Compound & Space group & System & Functional & Remark & Result & experiment \\
\hline
CuGa4AlTe8 & P-42m & +3% uniaxial strain along [001], other dimensions held & r2SCAN & - & median optical transition energy 3.810 eV; strain energy per atom 4.388 meV per atom; axial stress under uniaxial loading (tensile positive) 1.531 GPa & - \\
PbGe$_{2}$Cl$_{6}$ & C2/m, No. 12 & -3% [100] uniaxial strain & LMBJ & - & average electron effective mass 0.68 mₑ & - \\
NiSr$_{2}$O$_{3}$I & P4/nmm, No. 129 & - & r2SCAN & - & volume per atom 18 Å³ per atom & - \\
SrSbO$_{3}$ & C2/m, No. 12 & - & MACE-MPA-0 (machine-learned potential) & - & minimum optical phonon frequency ω$_{min}$ at the Γ point (imaginary modes negative) 69.17 1/cm & - \\
trifluorophosphine & Ama2, No. 40 & (100) biaxial strain, ε = +0.75% & PBEsol+D3 & doubtful & hole effective mass (harmonic mean over directions) 6.682 mₑ & - \\
GeAsSe & Pnna, No. 52 & +2.25% (001) biaxial strain, out-of-plane dimension fixed & r2SCAN+D3(BJ) & doubtful & hole effective mass (harmonic mean over directions) 0.703 mₑ & - \\
K$_{2}$Fr$_{4}$ICl$_{5}$ & P$\bar{3}$m1, No. 164 & 6 GPa & r2SCAN & - & computed bandgap energy 3.4 eV & - \\
Mo$_{2}$Re$_{2}$TaTi & Imm2, No. 44 & 20 GPa & PBEsol & - & electronic density of states near the Fermi level (within about 0.2 eV) 1.044 states/eV per atom & - \\
Zr3AlS & Cmcm & - & PET-OMAD-S (machine-learned potential) & doubtful: it relaxed to a cell whose proportions differ from the given one's by over 8%; without LO-TO splitting & top zone-centre optical mode 444 1/cm & - \\
BaAs$_{3}$ & C2/m, No. 12 & +2% [001] uniaxial strain & r2SCAN & - & a 10.19 Å; cell parameter along the b axis 7.811 Å; cell length c 6.221 Å; density 5.304 g/cm^3; mean distance to the closest neighbouring atom 2.662 Å; minimum distance from Ba to its nearest neighbors 3.283 Å & BaAs3 (C2/m): a = 10.162 Å (quoted crystal data, on the paper's own axes) \\
Tl$_{2}$K$_{3}$Br$_{5}$ & I4/mmm, No. 139 & - & PBEsol & - & computed bandgap energy 2.5 eV & - \\
Sn$_{4}$SSe$_{2}$Te & P4/mmm, No. 123 & - & r2SCAN & - & volume per atom 28 Å³ per atom & - \\
Al5N2P2Sb & I-4m2 & - & HSE06 & doubtful & electronic density of states near the Fermi level (within about 0.2 eV) 0.111 states/eV per atom & - \\
plutonium monoantimonide & P4/mmm, No. 123 & - & optB86b-vdW & - & volume per atom 26 Å³ per atom & PuSb (Fm-3m): volume 30.39 Å³/atom (diffraction) \\
Zr$_{5}$S$_{8}$ & R$\bar{3}$m, No. 166 & - & r2SCAN & - & a 7.279 Å; cell length c 17.96 Å; density 4.307 g/cm^3; mean distance to the closest neighbouring atom 2.568 Å & - \\
TeSe & P6$_{3}$/mmc, No. 194 & - & r2SCAN-L & - & computed bandgap energy 0.0 eV & Se0.5Te0.5 (alloy, P3121): optical gap 0.75 eV (approximate, nominal composition, optical absorption) \\
Ga2In3N5 & C2/m & - & r2SCAN & - & volume per atom 11 Å³ per atom & - \\
Fe2PtPd4Ni5 & Pm & - & MACE-MPA-0 (machine-learned potential) & - & volume per atom 13 Å³ per atom & - \\
C15 Fe$_{2}$Zr & - & - & r2SCAN & - & net spin moment 1.2 μB per atom & net moment 1.15 μB/atom (at 4.2 K, from the saturation magnetisation, on a single crystal) \\
Zn$_{3}$SiO$_{2}$F$_{6}$ & P$\bar{3}$m1, No. 164 & - & HSE06+D3 & - & density 4.103 g/cm^3; mean distance to the closest neighbouring atom 1.756 Å; a 6.127 Å; cell length c 4.609 Å; ⟨d$_{NN}$⟩ (O site, 3-fold coordination) 1.839 Å & - \\
CaCoZn3 & Pm-3m & at 15 GPa & mBEEF & - & electronic density of states near the Fermi level (within about 0.2 eV) 0.357 states/eV per atom & - \\
In$_{3}$Se$_{2}$S & Immm, No. 71 & in the unit cell of Sc$_{3}$Se$_{2}$S & r2SCAN & - & mean distance to the closest neighbouring atom 2.663 Å; ⟨d$_{NN}$⟩ (In site, 6-fold coordination) 2.697 Å & - \\
Cd4Hg2SeSTe4 & C222 & +0.5% biaxial strain in the (001) plane & PBEsol & - & strain energy per atom 0.136 meV per atom; mean in-plane stress σ$_{∥}$ (positive = tensile) 0.184 GPa & - \\
chromium hexafluoride & R$\bar{3}$, No. 148 & 4 GPa & r2SCAN+rVV10 & - & computed lowest direct bandgap 1.838 eV & - \\
spinel zinc gallate & Fd$\bar{3}$m, No. 227 & +1.6% [001] uniaxial strain & r2SCAN & - & volume per atom 10 Å³ per atom & - \\
C$_{3}$H$_{5}$N$_{9}$ & P$\bar{1}$, No. 2 & +2% (001) biaxial strain, out-of-plane dimension fixed & HISS & - & average electron effective mass 2.11 mₑ & - \\
Co$_{3}$MoSi$_{5}$ & P3m1, No. 156 & in the unit cell of MoPt$_{3}$Si$_{5}$ & r2SCAN & doubtful: a control may not isolate what it is meant to, or may not be quite as described & mean distance to the closest neighbouring atom 2.345 Å; ⟨d$_{NN}$⟩ (Co site, 8-fold coordination) 2.509 Å & - \\
Al$_{3}$Zr$_{2}$Hf$_{2}$ & P6/mmm, No. 191 & (0001) biaxial strain, ε = +1% & HSE06 & - & volume per atom 20 Å³ per atom & - \\
C$_{4}$H$_{11}$NO$_{2}$S & Pmn2$_{1}$, No. 31 & +1.12% shear deformation between [100] and [001] & HISS & - & computed lowest direct bandgap 8.885 eV; hole effective mass (harmonic mean over directions) 1.447 mₑ & - \\
HgK$_{2}$GeSe$_{4}$ & I$\bar{4}$2m, No. 121 & - & MACE-MPA-0+D3(BJ) (machine-learned potential) & - & ΔH$_{f}$ -0.7 eV per atom & - \\
TaSn$_{3}$TeSe$_{7}$ & Pm, No. 6 & - & HSE06+D3(BJ) & - & ΔH$_{f}$ -0.5 eV per atom & - \\
Al$_{3}$Co$_{2}$Nb$_{3}$ & P$\bar{6}$2m, No. 189 & - & PBEsol & - & computed bandgap energy 0.0 eV & - \\